Crystal  Space group  Case  Functional  Result  experimental value
ordered GaSe0.5S0.5  No. 156  -  PBE+D3(BJ)  mass density 4.486 g/cm^3; mean nearest-neighbor separation 2.417 Å; unit-cell edge length a 3.692 Å; lattice constant c 31.41 Å  -
2H delafossite AlCuO2  -  -  GGA-PBE  mass density 4.964 g/cm^3; mean nearest-neighbor separation 1.891 Å; unit-cell edge length a 2.882 Å; lattice constant c 11.39 Å; mean Al-site bond distance (CN = 6) 1.926 Å  a = 2.863, c = 11.314 Å; AlCuO2 (rhombohedral, R-3m): density 5.104 g/cm³ (X-ray)
NbVLi2O6  No. 146  -  GGA-PBEsol  mass density 4.247 g/cm^3; mean nearest-neighbor separation 1.842 Å; unit-cell edge length a 5.039 Å; lattice constant c 13.53 Å; mean V-site bond distance (CN = 6) 1.905 Å  -
MgSnO3  P4mm  -  LDA  mass density 4.798 g/cm^3; unit-cell edge length a 3.693 Å; lattice constant c 4.848 Å  -
Zr4SiC  No. 74  -  GGA-PBEsol  mass density 5.760 g/cm^3; mean nearest-neighbor separation 2.340 Å; unit-cell edge length a 6.751 Å; cell parameter along the b axis 7.008 Å; lattice constant c 9.873 Å; average Zr-site bond length (first coordination sphere) 2.305 Å  -
Ga3InSb3As  No. 38  -  r²SCAN  mass density 5.482 g/cm^3; mean nearest-neighbor separation 2.620 Å; unit-cell edge length a 4.338 Å; cell parameter along the b axis 8.685 Å; lattice constant c 12.29 Å; mean Sb-site bond distance (CN = 4) 2.690 Å  -
Sn3Ga3Au2Ir2  No. 6  -  LDA  mass density 11.79 g/cm^3; mean nearest-neighbor separation 2.539 Å; unit-cell edge length a 5.895 Å; cell parameter along the b axis 3.974 Å; lattice constant c 8.197 Å; β (conventional cell) 99.82 °  -
eulytite (Bi4Si3O12)  -  +0.8% uniaxial deformation along [001]  GGA-PBEsol  mass density 6.768 g/cm^3; mean nearest-neighbor separation 1.757 Å; shortest Bi–X distance (X in the first shell) 2.189 Å; maximum first-shell Bi–neighbour separation r_max 2.197 Å; average lateral strain -0.126 %  unstrained Bi4Si3O12 (eulytine, I-43d): density 6.76 g/cm³ (X-ray density from cell)
Ba3S2Se  No. 187  -  GGA-PBEsol  mass density 4.693 g/cm^3; mean nearest-neighbor separation 3.179 Å; unit-cell edge length a 4.447 Å; lattice constant c 11.47 Å; mean Ba-site bond distance (CN = 6) 3.201 Å  -
MgGeAs2  R-3m  -  r²SCAN  mass density 5.149 g/cm^3; mean nearest-neighbor separation 2.678 Å; unit-cell edge length a 3.730 Å; lattice constant c 19.81 Å; mean As-site bond distance (CN = 6) 2.715 Å  -
Fe2ScLaO6  No. 155  -  GGA-PBEsol  mass density 6.144 g/cm^3; mean nearest-neighbor separation 1.984 Å; unit-cell edge length a 5.335 Å; lattice constant c 12.88 Å; mean Sc-site bond distance (CN = 3) 2.064 Å  -
SnGe  Fm-3m  -  LDA  mass density 7.056 g/cm^3; mean nearest-neighbor separation 2.824 Å; unit-cell edge length a 5.647 Å; mean Sn-site bond distance (CN = 6) 2.824 Å  -